Computed values

crystal	symmetry	system	functional	remark	result	observed
Sn4CaSe6	-	(100) surface slab, approximately 9 Å thick, indexed in the ordered unit cell, with Te on the outermost Se sites	BEEF-vdW	-	DOS within ~0.2 eV of E_F 0.358 states/eV per atom	-
(110)-oriented In2Ag3Au8 surface	Cmmm, no. 65	d_slab = 14.0 Å	PBEsol	-	nearest-neighbor distance averaged over all atoms 2.732 Å; separation of the film's two opposite outermost atomic planes 12.13 Å; smallest interatomic separation 2.668 Å	-
NbZr3HfN5	R3m, no. 160	neutral vacancy on the zirconium sublattice (site 1 of 3), 30-atom cell, chemical potentials of the pure elements	rev-vdW-DF2	doubtful: it includes the strain energy of another functional's geometry	energy of formation 2.80 eV	-
Nb2CN	Cmc21	neutral C-on-N antisite, 32-atom cell, from the pure elements	r²SCAN+SOC	doubtful: it includes the strain energy of another functional's geometry	energy of formation 2.27 eV	-
Au3InAl	P21/m	-	PBEsol	-	DOS within ~0.2 eV of E_F 0.274 states/eV per atom	-
(110)-oriented Sn2CaS3 surface	I4/mmm, no. 139	d_slab = 11.4 Å	r²SCAN+SOC	-	ionization energy 4.50 eV	-
GaRb3F6	P-1, no. 2	cobalt substituting for gallium, on 1 of 4 sublattice sites	r2SCAN	-	net spin magnetization integrated over the cell 4 μ_B; largest local spin magnetic moment μ_spin 3.204 μ_B	-
L21 AlCo2Zr	-	germanium substituting for aluminum, on 1 of 8 sublattice sites	PBEsol	-	energy of substitution 0.20 eV	-
Bi2S3	P-1	neutral S vacancy (5-fold site), 30-atom cell	r²SCAN+D4	-	computed width of the largest electronic gap close to E_F 0.406 eV; computed E_LUMO − E_HOMO 0.406 eV	undoped Bi2S3 (orthorhombic, Pnma): band gap 1.3 eV
CaAg4ZnGa2	R-3m	(10-10) surface, 6.4 Å film	PET-OMAD-S (machine-learned potential)	-	surface energy per unit area 0.89 J m⁻²	-
FePdP	P4/nmm	(100) surface, 7.2 Å film	LDA	-	computed VBM–CBM gap 0.00 eV	-
Sc4Mg5Ca	P4/mmm, no. 123	-	PBEsol	-	DOS within ~0.4 eV of E_F 1.065 states/eV per atom	-